Calculations on In2SrBa2As4 in C2/m with r²SCAN yield a harmonic mean of the directional hole effective masses of 0.618 m0.
With HSE, we obtain for Sc6Ga2O in Fm-3m (on the lattice of Sc6Al2O) a theoretical band gap E_g of 0.00 eV.
Calculations on Ga3TeSe2 in Cm (-0.5% biaxial strain in the (001) plane) with r2SCAN+D3(BJ) yield a strain energy E_s of 0.280 meV/atom and an avg. in-plane stress (+ = tension) of -0.340 GPa.
Calculations on Pd5Ru in P-62m (-1.5% uniaxial strain along [11-20]) with MACE-MPA-0 (machine-learned potential) yield a strain energy E_s of 1.579 meV/atom and a uniaxial stress (+ tensile, − compressive) of -2.232 GPa.
Calculations on TiRb2Cl4Br2 in I4/mmm with HSE yield a theoretical minimum direct band gap of 3.036 eV.
With HSE, we obtain for SC16 GaAs in Pa-3 (+3% uniaxial strain along [001]) a cell volume per atom of 21.5 Å³/atom. Measurements on unstrained GaAs (F-43m) find a volume of 22.59 Å³/atom (diffraction).
Calculations on FeCrNb2 in Fm-3m with r²SCAN yield a cell volume per atom of 14.3 Å³/atom.
With HSE12s, we obtain for PdNiGe in P4/nmm (-1.5% biaxial strain in the (110) plane) a density of states within about 0.2 eV of the Fermi energy of 0.127 states/eV per atom, a strain energy E_s of 6.673 meV/atom and an avg. in-plane stress (+ = tension) of -5.564 GPa.
With HSE, we obtain for Ti2AgIn in P4/mmm (remark: doubtful: it includes the strain energy of another functional's geometry) a formation energy per atom of -0.14 eV per atom.
With GGA-PBEsol, we obtain for InWO4 in P21/c an elastic-constant Debye temperature T_D of 444.9 K.
With MACE-MPA-0 (machine-learned potential), we obtain for Ru3Cr in Pm-3m (remark: without LO-TO splitting) a highest Γ-point phonon frequency of 166 1/cm.
With r²SCAN, we obtain for GaNaFr2Cl5F in I4mm a density ρ of 4.535 g/cm³, an average nearest-neighbor distance ⟨d_NN⟩ of 2.526 Å, a lattice parameter a of 7.437 Å, a lattice parameter c of 9.732 Å, a mean nearest-neighbor distance d_NN(F) of 1.879 Å and a mean nearest-neighbor distance d_NN(Cl) of 2.407 Å.
Calculations on cubic AlAs (+2.4% shear strain between [001] and [110]) with GGA-PBEsol yield a strain energy E_s of 2.119 meV/atom and a τ of 1.235 GPa.
With r²SCAN, we obtain for Ni4PdCr in F-43m (remark: not the ground state) a cell volume per atom of 12.1 Å³/atom.
Calculations on AlGaIn3Sb5 in R3m with PET-OMAD-S (machine-learned potential) yield a B_0 of 46 GPa.
With rVV10, we obtain for SnCdTe2 in P3m1 (-1.5% biaxial strain in the (0001) plane) (remark: without LO-TO splitting) a highest Γ-point phonon frequency of 163 1/cm.
With SevenNet-l3i5 (machine-learned potential), we obtain for Li5PS in P4/mmm (remark: without LO-TO splitting) a highest Γ-point phonon frequency of 456 1/cm.
Calculations on Ni6AlSi in P4/mmm with HSE (remark: doubtful) yield a formation energy per atom of -0.46 eV per atom.
Calculations on Cu2LiTlBr4 in I222 with vdW-DF-C09 yield a formation energy per atom of -0.92 eV per atom.
With PET-OMAD-S (machine-learned potential), we obtain for Al3N2As in P63mc a B_0 of 124 GPa.
With AM05, we obtain for In2K in Imma (remark: doubtful: it includes the strain energy of another functional's geometry) a formation energy per atom of -0.12 eV per atom.
With HSE, we obtain for Mg4SSeTe2 in R3m a theoretical band gap E_g of 2.43 eV.
With r²SCAN, we obtain for TaPt in P4/nmm (+1.5% biaxial strain in the (100) plane) a density of states within about 0.2 eV of the Fermi energy of 0.423 states/eV per atom, a mean Fermi speed of 6.116 10⁵ m/s, a strain energy E_s of 5.862 meV/atom and an avg. in-plane stress (+ = tension) of 3.505 GPa.
Calculations on GdAuZn2Ga in I-4m2 with GGA-PBEsol yield a density ρ of 10.03 g/cm³, an average nearest-neighbor distance ⟨d_NN⟩ of 2.599 Å, a lattice parameter a of 4.137 Å, a lattice parameter c of 10.73 Å and a mean distance d_avg of the 16 nearest atoms from the Gd site of 3.272 Å.
With PET-OMat-S (machine-learned potential), we obtain for InBPAs in Pmm2 a formation energy per atom of 0.13 eV per atom.
Calculations on Mg2Bi2O7 in C2/m with r²SCAN yield a mean distance d_avg of the 4 nearest atoms from the Bi site of 2.006 Å.
Calculations on InAgS2O8 in C2/m with HSE yield a CBM effective mass of 0.50 m0.
Calculations on Ir3PtAl4 in P4/mmm with HSE yield a theoretical band gap E_g of 0.00 eV.
Calculations on CdGa4Sb4Te in R3m with r²SCAN (remark: without LO-TO splitting) yield a highest Γ-point phonon frequency of 221 1/cm.
With r2SCAN+SOC, we obtain for Ba2Sr2Ti2Se5S3 in P1 a cell volume per atom of 29.6 Å³/atom.
Calculations on CuCNTe in R3m with GGA-PBEsol yield a total (electronic + ionic) dielectric constant of 6.1.
Calculations on Mg4RhPd2Au in R-3m (-1% uniaxial strain along [0001]) with HISS+SOC yield a cell volume per atom of 15.7 Å³/atom.